DFT results

- LiCdPSe$_4$ [I-4, No. 82]: DD-RSH-CAM calculated band gap 3.34 eV
- LaScNi$_2$Ga$_2$ [P-3m1, No. 164]: HSE calculated band gap 0.00 eV
- Mo$_2$GaC MAX phase, (0001) biaxial strain, ε = +2%: GGA-PBEsol calculated band gap 0.00 eV; vs observed: unstrained Mo2GaC (P63/mmc): band gap = 0 eV (a metal, no gap)
- Ge$_8$S$_3$SeTe$_4$ [R-3m, No. 166]: r2SCANh calculated band gap 0.58 eV
- YNbGa [P4/nmm, No. 129]: HSE calculated band gap 0.00 eV
- Zr2VIn [P4/mmm], on the lattice of Zr2TaIn: HSE calculated band gap 0.00 eV
- HfSc5Ru4Ga2 [I4/mmm]: r²SCAN calculated band gap 0.00 eV
- BeZn4SSe4 [R3m]: r²SCAN calculated band gap 2.22 eV
- RbLiTiF6 [P312]: GW (G₀W₀@PBEsol) calculated band gap 9.58 eV
- BaCaAg$_2$Sn$_2$ [C2, No. 5]: HSE calculated band gap 0.00 eV
- RbMoTeO$_6$ [P312, No. 149], +0.5% [0001] uniaxial strain: HSE calculated band gap 0.00 eV
- B4P3N [Imm2], +1% biaxial strain in the (010) plane: GW (G₀W₀@HSE06) calculated band gap 1.15 eV
- Ta$_8$Ir [I4/mmm, No. 139], in the V$_8$Ir lattice: HSE calculated band gap 0.00 eV
- CdVPd$_2$ [P4/mmm, No. 123], in the MgVPd$_2$ lattice: WC calculated band gap 0.00 eV
- Sn$_6$S$_2$Se$_3$Te [C2/m, No. 12]: GGA-PBEsol calculated band gap 0.00 eV
- Ca2RuZnO6 [I4/m]: PBEsol+DMFT calculated band gap 0.00 eV
- ZrIn$_3$ [Fmmm, No. 69]: HSE calculated band gap 0.00 eV
- Hf$_2$ZrCN$_2$ [I4/mmm, No. 139]: r²SCAN calculated band gap 0.00 eV
- Tl$_2$Ga$_2$Se$_3$Te [R3m, No. 160], (0001) biaxial strain, ε = +1.6%: HSE06+D3(BJ) calculated band gap 0.32 eV
- zinc tin phosphide [P-4m2, No. 115], (001) biaxial strain, ε = -0.8%: HSE calculated band gap 1.36 eV; vs observed: unstrained ZnSnP2 (chalcopyrite, I-42d): band gap = 1.66 eV (at Γ)
- Ba$_3$Sr$_4$O$_7$ [Immm, No. 71], -2.4% [001] uniaxial strain: PBEsol0+SOC calculated band gap 4.41 eV
- Mg$_2$Zn$_2$S$_3$Te [P3m1, No. 156]: HSE calculated band gap 1.13 eV
- KAlGeO$_4$ [I-4, No. 82]: DFT-LDA calculated band gap 4.17 eV
- GaAl$_4$N$_2$As$_3$ [I-4m2, No. 119]: HSE calculated band gap 0.00 eV
- stannite-type Cu$_2$CdGeTe$_4$, at a pressure of 1 GPa: GGA-PBEsol calculated band gap 0.00 eV
- MgHg$_4$S$_4$Se [R3m, No. 160]: PBEsol+D3(BJ) (remark: doubtful: the gap is so narrow that the bands may be crossed or inverted) calculated band gap 0.07 eV
- Mg$_2$HfTiO$_6$ [R3, No. 146]: mTASK calculated band gap 4.96 eV
- CsKAgSb [P2$_1$/m, No. 11], (001) biaxial strain, ε = -2.4%: r2SCAN+D3(BJ)+SOC calculated band gap 1.15 eV
- TaRuAgCu [Pmmm, No. 47]: HISS calculated band gap 0.00 eV
- Y2CoRh2Ge [C2/m]: HSE calculated band gap 0.00 eV
- SnGeSTe [R3m, No. 160], +2.4% biaxial strain parallel to (0001), zero out-of-plane strain: evGW0@r2SCAN calculated band gap 0.28 eV
- Ca$_3$NF$_3$ [Pm-3m, No. 221]: HSE calculated band gap 3.26 eV